Calculated properties

zinc blende GaP by DFT-LDA => calculated VBM–CBM gap 1.4 eV [expt.: band gap 2.27 eV (zincblende, 300 K)]
MgMn6Sn6 (P6/mmm), without spin polarization by revPBE => calculated VBM–CBM gap 0.0 eV
B1 LiBr, under 0.5 GPa by PBE+D3(BJ) => calculated VBM–CBM gap 5.3 eV [expt.: LiBr (Fm-3m) at ambient pressure: band gap 7.6 eV]
Ru3Rh (P-6m2), -1.5% isotropic strain within the (0001) plane by DFT (PBEsol) => calculated VBM–CBM gap 0.0 eV
ZnSiN2 (P3m1), +3.6% biaxial strain in the (0001) plane by DFT (PBEsol) => calculated VBM–CBM gap 0.4 eV
ordered Sn0.125Si0.375Ge0.5 (R3m), -1.2% isotropic strain within the (10-10) plane by DFT-LDA => calculated VBM–CBM gap 0.0 eV
LaLiOS (P4/nmm) by DFT-LDA => calculated VBM–CBM gap 3.0 eV
Sc2O2Te (I4/mmm), -2% uniaxial strain along [001] by PW91 => calculated VBM–CBM gap 0.2 eV
scheelite ZrGeO4 by BLYP => calculated VBM–CBM gap 4.0 eV
GeSiN2O (Cm), uniaxial ε_[010] = +3%, ε⊥ = 0 by HSE06@PBE => calculated VBM–CBM gap 4.6 eV
HfZrMo4N6 (P3m1) by DFT (r2SCAN) => calculated VBM–CBM gap 0.0 eV
Pb3Ta3C4Ge2 (P3m1) by DFT-LDA => calculated VBM–CBM gap 0.0 eV
LuNbSe4 (P-6m2) by PBE+D3(BJ) => calculated VBM–CBM gap 0.0 eV
PbIn4Te7 (P-3m1) by PBE+D3(BJ) => calculated VBM–CBM gap 0.0 eV
Cd2HgF6 (P-3m1) by DFT-LDA => calculated VBM–CBM gap 2.0 eV
Cu2InAlO4 (P-3m1), +1.2% uniaxial strain along [1-100] by HSE03 => calculated VBM–CBM gap 1.7 eV
ordered Sn0.2Si0.8C (R3m) by GFN1-xTB (tight binding) => calculated VBM–CBM gap 1.8 eV
RbInSe (Cmcm), lattice fixed to that of RbAuSe by DFT (PBE) => calculated VBM–CBM gap 0.0 eV
Mn3Ni3BiP2 (P-6) by DFT-LDA => calculated VBM–CBM gap 0.0 eV
ordered Hf0.4Zr0.6N (C2/m), sheared by +3% between the [001] and [010] axes by DFT (PBE) => calculated VBM–CBM gap 0.0 eV
AuPtCd2Pb2 (F222) by DFT-LDA => calculated VBM–CBM gap 0.0 eV
Cd2ZnSTe2 (Imm2), +2% biaxial strain in the (001) plane, other dimensions held by PBE+D3 => calculated VBM–CBM gap 0.5 eV
CdMg2ZnS3Se (Cm) by DFT (r2SCAN) => calculated VBM–CBM gap 2.6 eV
MgZnO2 (Pmn21), -0.8% biaxial strain in the (001) plane by HSE06@PBE => calculated VBM–CBM gap 3.5 eV [expt.: Mg0.5Zn0.5O (alloy): band gap 4.5 eV (film)]